Computed values

Formula	Space group	System	experimental value	Theory	Remark	Result
SbSe2	P-3m1, No. 164	-	-	r2SCAN+D3(BJ)	-	DOS within ~0.2 eV of EF 0.532 states/eV per atom; average Fermi velocity 4.749 10⁵ m/s; total-energy difference E − E_C2/m 56.06 meV/atom
Ta8Ge	I4/mmm	-	-	PBEsol	-	lowest Γ-point phonon frequency excluding acoustic modes (imaginary reported as negative) 50.04 cm-1
Sc2CdS4	Fd-3m, No. 227	-	-	PBEsol	-	ΔEf -1.59 eV atom⁻¹
Co2Au3In2Bi	Pmm2, No. 25	at 12 gigapascals	-	r²SCAN	-	DOS within ~0.2 eV of EF 0.485 states/eV per atom; spin polarization near EF -37.46 %; maximum spin magnetic moment on a single atom 1.501 μ_B
RhCo5	P-62m, No. 189	-	-	r²SCAN	-	calculated density 9.723 g/cc; ⟨dNN⟩ 2.499 Å; a-axis lattice constant 4.391 Å; length of lattice vector c 4.066 Å; mean Rh-site bond distance (CN = 12) 2.534 Å
RhIn3	P4_2/mnm, No. 136	-	-	PBEsol	-	ΔEf -0.33 eV atom⁻¹
RbK2Cu3P2	R-3m, No. 166	-	-	r²SCAN	-	volume per atom 23.7 A^3/atom
PdPb	Cmcm	-	-	LAK	-	DOS within ~0.2 eV of EF 0.603 states/eV per atom; average Fermi velocity 7.331 10⁵ m/s
In2GaS	Cmcm	-	-	HSE06	-	DOS within ~0.2 eV of EF 0.287 states/eV per atom
Zr4Si4Te2SeS	Ama2, No. 40	-	-	MACE-MPA-0 (machine-learned potential)	doubtful: it relaxed to a cell whose proportions differ from the given one's by over 8%	bulk elastic modulus 72 GPa
TiNi6Ga	P4/mmm, No. 123	-	-	PBEsol+DMFT	-	largest persistent d-electron local moment in the paramagnet 0.130 μ_B; largest instantaneous d-electron local moment 1.603 μ_B; QP mass enhancement 1.548
InTaNi2	P4/mmm, No. 123	-	-	AM05	without LO-TO splitting	highest optical phonon frequency at Γ 217 cm-1
Nb5Ge3	I4/mcm	at 15 GPa	-	r²SCAN	-	volume per atom 15.7 A^3/atom
Na3VTe4	R3m, No. 160	-	-	MACE-MPA-0+D3(BJ) (machine-learned potential)	-	arithmetic mean of the Voigt and Reuss shear moduli 2.73 GPa; Young's modulus E in the Hill approximation 7.85 GPa; C11 24.54 GPa; C12 18.81 GPa; C13 19.87 GPa; C33 23.44 GPa
Rb2MoOCl5	I4mm	+1% biaxial strain in the (110) plane	-	OFR2	doubtful	effective mass of electrons 2.03 m0
TiS	P-6m2	-	TiS (R-3m): volume 14.86 Å³/atom (diffraction)	PET-OMAD-S (machine-learned potential)	-	volume per atom 14.3 A^3/atom